Simulation summary

Crystal; Symmetry; Case; Method; Remark; Result; lab value
In3AlGa2P3As3; P31m; (10-10) surface, 6.2 Å film; r²SCAN; doubtful: the step to a band edge, which was taken from another method's bands, may not hold here; ionization energy 5.55 eV; -
AlLiSi; P4/nmm, #129; neutral Si_Al center, 24-atom cell, from the pure elements; r2SCAN+D4; doubtful: it includes the strain energy of another functional's geometry; defect formation energy 0.84 eV; -
Ni₂Pd₄Si₃; Amm2, #38; -; GGA-PBEsol; -; "a-axis lattice constant 3.458 Å; lattice constant b 10.61 Å; c 6.305 Å; density ρ 9.005 g/cm3; average nearest-neighbour interatomic distance 2.362 Å; shortest interatomic distance 2.306 Å"; -
TaVO5; P21/m; (010) surface, 9.3 Å film; PET-OMat-S+D3(BJ) (machine-learned potential); -; surface energy per unit area 0.86 J m-2; -
AlIn₂P₂Sb(112̄0) slab; P3̄m1, #164; 7.6 Å film; GGA-PBEsol; -; theoretical energy band gap 0.00 eV; -
In6Te3Se2S; Cm; -; HSE; -; theoretical energy band gap 1.13 eV; -
Sn4SeS3; Pm; -; r²SCAN; -; electron effective mass m* 0.23 m0; -
3R-tantalum disulfide; R3m, #160; atomically thin sheet, 1 layer; PET-MAD-S 1.6 (machine-learned potential); doubtful: it includes the strain energy of another functional's geometry; enthalpy of formation -1.20 eV per atom; -
magnesium alanate; P3̄m1, #164; atomically thin sheet, 1 layer; PBE+D3(BJ); -; theoretical energy band gap 4.68 eV; -
defect stannite zinc indium selenide(1 0 1) slab; I4̄2m, #121; 10.5 Å film; PBE+D3(BJ); -; electron affinity 4.71 eV; -
rock-salt thorium mononitride; -; -; LDA; -; volume per atom 16.7 Å³ per atom; volume 17.07 Å³/atom (diffraction)
2H-WS2; P63/mmc; sheet, 2 layers; rev-vdW-DF2; -; ionization energy 5.57 eV; WS2 (R3m): ionisation energy 5.74 eV (film, 1 layer)
AuNi₂(1 0 0) slab; C2/m, #12; 6.5 Å film; LDA; -; "density of states within about 0.2 eV of the Fermi energy 1.693 states/eV per atom; spin polarisation near the Fermi level -78.80 %; maximum spin magnetic moment on a single atom 0.696 μ_B"; -
Tl₃SbS₃; R3m, #160; P_S center, 1 in 12; GGA-PBE; -; "total spin magnetic moment of the cell 1 μ_B; maximum spin magnetic moment on a single atom 0.590 μ_B"; -
SnIn₂Cu₃Au₃; P3m1, #156; -; LDA; doubtful: it relaxed to a cell whose proportions differ from the given one's by over 8%; enthalpy of formation 0.07 eV per atom; -
ε-gallium telluride; -; atomically thin sheet, 1 layer; HSE06@PBE; -; ionization energy 5.66 eV; GaTe (C2/m): ionisation energy 4.95 eV
Al₂KRbF₈; Cmmm, #65; -; MS2; doubtful: it includes the strain energy of another functional's geometry; enthalpy of formation -3.27 eV per atom; -
PtSSe; P2₁/m, #11; atomically thin sheet, 3 layers; PBE+D3(BJ); -; ionization energy 4.98 eV; -
tetragonal tin monoxide; -; atomically thin sheet, 1 layer; LDA; -; enthalpy of formation -1.40 eV per atom; -
RuAl2; I4/mmm; (110) surface, 13.4 Å film; MACE-MPA-0 (machine-learned potential); -; surface energy per unit area 1.42 J m-2; -
Ca6SiCO2; Fm-3m; -; GGA-PBEsol; doubtful: the gap is so narrow that the bands may be crossed or inverted; theoretical energy band gap 0.05 eV; -
zinc-blende aluminum antimonide; -; -; GGA-PBE; -; "theoretical largest energy gap near the Fermi level 1.221 eV; theoretical energy separation between the highest filled and lowest empty states 1.221 eV"; band gap 1.6 eV
Bi4AsTe4I; C2/m; (010) surface, 4.3 Å film; GGA-PBE; -; "average nearest-neighbour interatomic distance 2.920 Å; distance between the top and bottom atomic planes of the slab 8.356 Å; shortest interatomic distance 2.846 Å"; -
SnGeSe₂; Pmc2₁, #26; atomically thin sheet, 1 layer; rev-vdW-DF2; doubtful; ionization energy 4.90 eV; -